Calculations on InS2Sc in P63/mmc (ε_biax = +0.5% in the (10-10) plane) with DFT-r2SCAN yield a mean electron mass of 0.42 electron masses. Calculations on Co2Fe3Pt in P-3m1 (at the lattice parameters of Fe3Co2Ni) with DFT-r2SCAN yield a net moment of 2.21 μB per atom. With DFT-r2SCAN, we obtain for Fe3Ir4Si in I4/mmm (remark: not the ground state; doubtful: it relaxed to a cell whose proportions differ from the given one's by over 8%) an elastic constant C13 of 225.8 GPa, an elastic constant C33 of 289.4 GPa, an elastic constant C44 of 122.0 GPa, a largest spin moment on one atom of 3.398 μB, a Poisson's ratio (Hill average) of 0.338 and a longitudinal speed of sound in a polycrystal of 4.997 km/s. Calculations on In3SiSn4 in Cmmm with DFT-PBEsol yield a volume of 24.9 Å³ per atom. With DFT-r2SCAN, we obtain for Ba2Cd4CuIr in Amm2 a volume of 25.9 Å³ per atom. Calculations on BaS3Ti in P3m1 with DFT-PBEsol yield a mean electron mass of 0.82 electron masses. With BEEF-vdW, we obtain for Bi3SSc4 in Cmmm a computed band gap of 0.00 eV. Measurements on BiFeO3 (R3c) at ambient pressure find a volume of 12.36 Å³/atom (296 K, diffraction). Calculations on β-BiFeO3 in Pnma (P = 2 GPa) with DFT-r2SCAN (remark: not the ground state) yield a volume of 12.0 Å³ per atom. With DFT (LDA), we obtain for GeMg2O4 in I-42d (remark: doubtful: it includes the strain energy of another functional's geometry) an energy of formation of -2.57 eV per atom. With DFT-r2SCAN, we obtain for Cu2Hf3Si4 in C2/m an energy of formation of -0.56 eV per atom. With DFT-r2SCAN, we obtain for Cu2ZnHfS4 in I-4 a density of 5.259 g/cm³, a mean distance to the nearest neighbour of 2.325 Å, a lattice constant a of 5.382 Å, a lattice constant c of 10.88 Å and a mean distance from the Hf site to its 4 nearest neighbours of 2.404 Å. With SevenNet-l3i5 (machine-learned potential), we obtain for CoCu5 in P2/m an energy of formation of 0.05 eV per atom. Calculations on Ba3PbO5 in P-43m with MACE-MPA-0 (machine-learned potential) yield a volume of 22.0 Å³ per atom. With DFT-HSE06, we obtain for Sc2SbS in R-3m (on the lattice of Sc2BiS) a density of states within about 0.2 eV of the Fermi level of 0.376 states/eV per atom and a mean Fermi velocity of 5.740 10⁵ m/s. Calculations on CMgTi2 in R-3m ([11-20]–[0001] shear strain: +3.6%) with v2-sregTM yield a density of states within about 0.2 eV of the Fermi level of 0.492 states/eV per atom and a mean Fermi velocity of 2.912 10⁵ m/s. With DFT-r2SCAN, we obtain for Ru2V3 in P4/mmm (ε_biax = -1% in the (110) plane) a lattice constant a of 2.977 Å, a lattice constant c of 14.86 Å, a density of 8.958 g/cm³, a mean distance to the nearest neighbour of 2.540 Å, a shortest distance from V to its first shell of neighbours of 2.522 Å and a longest distance from V to its first shell of neighbours of 3.005 Å. Calculations on GeH2Sr3 in Cmcm (at the lattice parameters of Sr3PbH2) with PBEsol+D3(BJ) (remark: doubtful: the gap is so narrow that the bands may be crossed or inverted) yield a computed smallest direct gap of 0.072 eV. With DFT-r2SCAN, we obtain for NNbTi3 in Pm-3m a computed band gap of 0.00 eV. With DFT-r2SCAN, we obtain for Ca3Hf2S7 in I4/mmm a mean electron mass of 0.27 electron masses. Calculations on AsBPSb in R3m with DFT-PBEsol yield a volume of 18.1 Å³ per atom. Calculations on CoIr8 in I4/mmm with DFT-r2SCAN yield a lattice constant a of 8.076 Å, a lattice constant c of 3.810 Å, a density of 21.34 g/cm³ and a mean distance to the nearest neighbour of 2.676 Å. With MACE-MPA-0 (machine-learned potential), we obtain for ScPt2Sn in Cmcm a shear modulus (Hill average) of 35.62 GPa, a Young's modulus (Hill average) of 96.08 GPa, a Poisson's ratio (Hill average) of 0.349, a longitudinal speed of sound in a polycrystal of 3.551 km/s, a transverse speed of sound in a polycrystal of 1.711 km/s and an elastic Debye temperature of 215.0 K. Calculations on PdWZr6 in I4/mmm with DFT-PBEsol yield a density of states within about 0.2 eV of the Fermi level of 1.155 states/eV per atom, a shear modulus (Hill average) of 43.56 GPa, a Young's modulus (Hill average) of 116.5 GPa, an elastic constant C11 of 179.4 GPa, an elastic constant C12 of 95.95 GPa and an elastic constant C13 of 95.59 GPa. Calculations on Nb2S5 in C2/m with MACE-MPA-0 (machine-learned potential) yield an energy of formation of -0.59 eV per atom.